Computed values

- IrPdGe (P4/nmm), (100) face, 5.8 Å thick layer: DFT (PBE) D(E) averaged from about 0.2 eV below to about 0.2 eV above EF 0.788 states/eV per atom
- IrGe (Pnma): rev-vdW-DF2 D(E) averaged from about 0.2 eV below to about 0.2 eV above EF 0.582 states/eV per atom
- SrZn2Ag (P4/mmm), (110) face, 4.9 Å thick layer: RPBE D(E) averaged from about 0.2 eV below to about 0.2 eV above EF 0.572 states/eV per atom
- YInN2 (P4/mmm), (110) face, 7.2 Å thick layer: DFT (PBE) (remark: doubtful) D(E) averaged from about 0.2 eV below to about 0.2 eV above EF 0.085 states/eV per atom
- MnP-type PtSi, (010) face, 5.4 Å thick layer: DFT (PBEsol) D(E) averaged from about 0.2 eV below to about 0.2 eV above EF 0.410 states/eV per atom
- Co2AlPb2 (P-3m1): DFT (LDA) D(E) averaged from about 0.2 eV below to about 0.2 eV above EF 0.838 states/eV per atom
- anti-CdI2-type Ti2O, (10-11) face, 11.4 Å thick layer: DFT (r2SCAN) D(E) averaged from about 0.2 eV below to about 0.2 eV above EF 0.530 states/eV per atom
- LiTlGe (P63mc), (10-10) face, 15.6 Å thick layer: DFT (PBEsol) D(E) averaged from about 0.2 eV below to about 0.2 eV above EF 0.207 states/eV per atom
- wilkmanite (Ni3Se4) (C2/m): DFT (PBEsol) D(E) averaged from about 0.2 eV below to about 0.2 eV above EF 0.585 states/eV per atom
- Fe3CoPdNi (Amm2), (010) surface, 3.7 Å film: r2SCAN+rVV10 D(E) averaged from about 0.2 eV below to about 0.2 eV above EF 0.742 states/eV per atom, spin polarisation in the vicinity of the Fermi level -59.10 %, largest on-site spin moment 3.202 μ_B
- ZrTaC2 (R-3m): DFT (PBEsol) D(E) averaged from about 0.2 eV below to about 0.2 eV above EF 0.281 states/eV per atom, mean Fermi velocity ⟨vF⟩ 7.288 10⁵ m/s
- Ge2SiC (Pmn21): optB86b-vdW D(E) averaged from about 0.2 eV below to about 0.2 eV above EF 0.241 states/eV per atom
- AlB2 (P6/mmm), (11-20) surface, 10.5 Å film: rSCAN D(E) averaged from about 0.2 eV below to about 0.2 eV above EF 0.157 states/eV per atom
- WGe2 (I4/mmm): r2SCAN+rVV10 D(E) averaged from about 0.2 eV below to about 0.2 eV above EF 0.207 states/eV per atom, mean Fermi velocity ⟨vF⟩ 4.745 10⁵ m/s
- NiCu2 (I4/mmm), (001) face, 15.8 Å thick layer: PW91 (remark: doubtful) D(E) averaged from about 0.2 eV below to about 0.2 eV above EF 0.712 states/eV per atom
- TiVSi4 (Amm2), (010) face, 6.9 Å thick layer: optB88-vdW D(E) averaged from about 0.2 eV below to about 0.2 eV above EF 0.529 states/eV per atom
- β-FeB, (001) face, 8.0 Å thick layer: DFT (LDA) D(E) averaged from about 0.2 eV below to about 0.2 eV above EF 0.645 states/eV per atom, spin polarisation in the vicinity of the Fermi level -34.35 %, largest on-site spin moment 2.210 μ_B
- orthorhombic NiGe (Pnma): DFT (LDA) D(E) averaged from about 0.2 eV below to about 0.2 eV above EF 0.331 states/eV per atom
- AlCu (R-3m), (11-20) face, 5.6 Å thick layer: DFT (PBE) D(E) averaged from about 0.2 eV below to about 0.2 eV above EF 0.409 states/eV per atom
- rock-salt TiN (Fm-3m), (001) surface, 8.4 Å film: DFT (PBE) D(E) averaged from about 0.2 eV below to about 0.2 eV above EF 0.552 states/eV per atom
- Li2F (P-3m1), (11-20) surface, 4.3 Å film: DFT (r2SCAN) D(E) averaged from about 0.2 eV below to about 0.2 eV above EF 0.225 states/eV per atom
- RuIr (R-3m), (11-20) face, 8.1 Å thick layer: revPBE D(E) averaged from about 0.2 eV below to about 0.2 eV above EF 1.337 states/eV per atom
- B20 NiSi (P213), (001) face, 4.5 Å thick layer: DFT (PBEsol) D(E) averaged from about 0.2 eV below to about 0.2 eV above EF 0.408 states/eV per atom
- L12 Fe3Pt (Pm-3m), (111) face, 4.2 Å thick layer: WC D(E) averaged from about 0.2 eV below to about 0.2 eV above EF 1.267 states/eV per atom, spin polarisation in the vicinity of the Fermi level -61.58 %, largest on-site spin moment 2.803 μ_B
- hcp Mg (P63/mmc), (0001) surface, 12.8 Å film: DFT (LDA) (remark: doubtful: the k-mesh, or the interpolation on it, may be too coarse) D(E) averaged from about 0.2 eV below to about 0.2 eV above EF 0.484 states/eV per atom
- CrSi2 (I4/mmm), (110) face, 6.5 Å thick layer: DFT (PBE) (remark: doubtful) D(E) averaged from about 0.2 eV below to about 0.2 eV above EF 0.901 states/eV per atom
- α-Ti: DFT (PBE) D(E) averaged from about 0.2 eV below to about 0.2 eV above EF 1.008 states/eV per atom, mean Fermi velocity ⟨vF⟩ 2.682 10⁵ m/s
- MnPSe3 (R-3): DFT (LDA) (remark: not the ground state) D(E) averaged from about 0.2 eV below to about 0.2 eV above EF 0.416 states/eV per atom, spin polarisation in the vicinity of the Fermi level 47.16 %, largest on-site spin moment 4.201 μ_B; vs lab value: ordered moment 4.74 μB (for Mn, 4.2 K, neutron powder diffraction)
- TiMoSi2 (Pmn21), (100) face, 7.9 Å thick layer: DFT (PBEsol) D(E) averaged from about 0.2 eV below to about 0.2 eV above EF 0.744 states/eV per atom
- Ta2NbC3 (P-62m), (10-11) surface, 5.0 Å film: DFT (r2SCAN) (remark: doubtful) D(E) averaged from about 0.2 eV below to about 0.2 eV above EF 0.080 states/eV per atom
- rutile VO2 (P42/mnm), (100) surface, 6.8 Å film: DFT (r2SCAN) D(E) averaged from about 0.2 eV below to about 0.2 eV above EF 0.345 states/eV per atom, spin polarisation in the vicinity of the Fermi level 100 %, largest on-site spin moment 1.223 μ_B
- CuSe (P4/nmm), sheet, 2-layer slab: revPBE+D3(BJ) D(E) averaged from about 0.2 eV below to about 0.2 eV above EF 0.732 states/eV per atom